{"compound": "MoSeTe", "space_group": "P63mc", "system": "neutral Mo vacancy, 24-atom cell, from the pure elements", "method": "r²SCAN+rVV10", "formation energy [eV]": 4.02}
{"compound": "Mg3CdCu6Si2", "space_group": "P3m1", "method": "DFT-r2SCAN", "energy of mixing from Mg2Cu3Si and Cd2Cu3Si in the P63/mmc structure [meV/atom]": -6.372}
{"compound": "Y2SiI2", "space_group": "R-3m", "method": "HSE06+D3(BJ)", "calculated band gap [eV]": 0.47}
{"compound": "orthorhombic YPdAl", "method": "DFT-PBEsol", "volume [Å³/atom]": 19.3}
{"compound": "monoclinic Hf3TiS7Se", "space_group": "Cm, no. 8", "system": "neutral S vacancy defect (Vac_S) (site 3 of 7), 36-atom cell", "method": "DFT (LDA)", "net spin moment of the cell [μB]": 0.000, "largest spin moment on one atom [μB]": 0.001}
{"compound": "Hf2TaSe3Te3", "space_group": "Cm", "system": "sheet, 1 layer", "method": "r²SCAN+D3(BJ)-ATM+SOC", "work function [eV]": 4.71}
{"compound": "monoclinic Li2AgAsSe3S", "space_group": "Cm, no. 8", "method": "PET-MAD-S 1.6 (machine-learned potential)", "bulk modulus [GPa]": 35}
{"compound": "tetragonal Au2PdSn", "space_group": "I-4m2, no. 119", "system": "Ag atom occupying a Pd lattice site (Ag_Pd), 1 in 8", "method": "vdW-DF2", "remark": "doubtful: it includes the strain energy of another functional's geometry", "substitution energy [eV]": 0.30}
{"compound": "Ba2GaSn6", "space_group": "Fm-3m", "system": "Al substituting for Ga, 1 in 4", "method": "optB88-vdW", "remark": "doubtful: it includes the strain energy of another functional's geometry", "substitution energy [eV]": 0.31}
{"compound": "K2IrBr6", "space_group": "Fm-3m", "system": "(111) surface, 17.6 Å film", "method": "HISS+SOC", "density of states within about 0.2 eV of the Fermi level [states/eV per atom]": 0.517}
{"compound": "Ti6WIr5", "space_group": "Cmmm", "system": "neutral Ir vacancy (site 1 of 3), 36-atom cell, from the pure elements", "method": "r²SCAN+SOC", "remark": "doubtful: it includes the strain energy of another functional's geometry", "formation energy [eV]": 2.07}
{"compound": "monoclinic CuI2O6", "space_group": "P21/m, no. 11", "system": "neutral Cu self-interstitial (Cu_i), 36-atom cell", "method": "mBEEF", "net spin moment of the cell [μB]": 3, "largest spin moment on one atom [μB]": 0.580}
{"compound": "monoclinic GaAl3N4", "space_group": "P21, no. 4", "system": "In atom occupying a Ga lattice site (In_Ga), 1 in 4", "experiment": "Al0.75Ga0.25N (alloy, wurtzite, P63mc): band gap 5.25 eV (film, 300 K, deep-UV photoluminescence)", "method": "r²SCAN+rVV10", "calculated widest gap near the Fermi level [eV]": 3.848, "calculated gap between filled and empty levels [eV]": 3.848}
{"compound": "AuCu3-type YbSn3", "system": "(111) slab, 10.7 Å film", "method": "DFT-r2SCAN", "work function [eV]": 3.84}
{"compound": "triclinic FeCo4Ni7", "space_group": "P-1, no. 2", "system": "(001) slab, 12.0 Å film", "method": "r²SCAN+rVV10", "net magnetic moment [μB/atom]": 1.30}
{"compound": "monoclinic Sb2Se3S", "space_group": "Cm, no. 8", "method": "r²SCAN+D3(BJ)", "volume [Å³/atom]": 26.6}